Compound  Symmetry  System  Method  Remark  Result  lab value
BiSe3  R3m, rhombohedral  -  PET-OMAD-S (machine-learned potential)  -  average volume per atom 24.8 Å3/atom  -
CaF2-type CoSi2  -  -  PBE  -  bulk modulus 178 GPa  CoSi2 (Fm-3m): bulk modulus 158 GPa (298 K, 660 Å film on Si(100), from fitted C11 and C12, Brillouin scattering)
CsO  Immm, orthorhombic  ε_[001] = +1%, uniaxial  HSE06@PBE  -  calculated Eg^dir 3.473 eV  -
Mg4SnGeSi2N8  P1, triclinic  ε_[100] = +2.25%, uniaxial  PET-OMAD-S (machine-learned potential)  -  energy difference ΔE with respect to the unstrained lattice 3.789 meV atom⁻¹; stress along the uniaxial loading direction (positive for tension) 4.733 GPa  -
NbN  Fm-3m  -  r2SCAN+SOC  -  calculated band gap Eg 0.00 eV  band gap 0 eV (a metal, no gap)
spinel ZnCr2S4  Fd-3m  on the lattice of ZnAl2S4  PBEsol  -  average distance from each atom to its closest neighbor 2.358 Å; mean distance between the chromium site and the 6 closest atoms 2.392 Å  -
AlN  -  +2.4% [11-20] uniaxial strain, lateral dimensions fixed  PBEsol  -  ε(0) 8.9  unstrained AlN (hexagonal, P63mc): static permittivity 8.5
Y2Ni2BiSb  R3m, rhombohedral  +3% biaxial strain parallel to (0001), zero out-of-plane strain  PBEsol  doubtful: the gap is so narrow that the bands may be crossed or inverted  calculated band gap Eg 0.12 eV  -
CaFe2PbO6  P4/mmm, tetragonal  -  PBE  -  electronic density of states near the Fermi level (within about 0.2 eV) 0.213 states/eV per atom; spin polarization ratio near the Fermi energy -23.35 %; largest on-site spin moment 2.783 Bohr magnetons  -
MgZnO2  P3m1, trigonal  +3% biaxial strain parallel to (0001), zero out-of-plane strain  LDA  -  average electron effective mass 0.25 m₀  -
Ca3BN3  P4/mmm, tetragonal  +2.25% [100] uniaxial strain, lateral dimensions fixed  HSE06@PBE  -  calculated Eg^dir 1.540 eV  -
InP  -  +0.5% (001) biaxial strain  GW (G₀W₀@PBE)  -  calculated Eg^dir 0.960 eV  unstrained InP (F-43m): band gap 1.35 eV (300 K)
β-SiC  -  -0.5% (001) biaxial strain  GW (G₀W₀@PBE)  -  calculated band gap Eg 2.18 eV  unstrained SiC (3C, zincblende, F-43m): band gap 2.4 eV (298 K)
ZrTiO4  I-4m2, tetragonal  -1% (001) biaxial strain  PBEsol  -  energy difference ΔE with respect to the unstrained lattice 2.210 meV atom⁻¹; average of the two in-plane principal stresses (tension taken as positive) -2.613 GPa  -
MnSO4  Cmcm, orthorhombic  -  PBEsol  -  average volume per atom 12.0 Å3/atom  volume 12.09 Å³/atom (diffraction)
Cu  -  -  PBE+D3(BJ)  -  electronic density of states near the Fermi level (within about 0.2 eV) 0.296 states/eV per atom; average band velocity magnitude at EF 11.01 10⁵ m/s; VRH shear modulus G 60.65 GPa; modulus of elasticity (Hill average) 161.9 GPa; second-order elastic constant C11 203.9 GPa; second-order elastic constant C12 142.8 GPa  shear modulus 48.3 GPa (293 K, 99.9% purity), Young's modulus 130 GPa (fcc), C11 168.4 GPa (fcc), C12 121 GPa (single crystal, 300 K)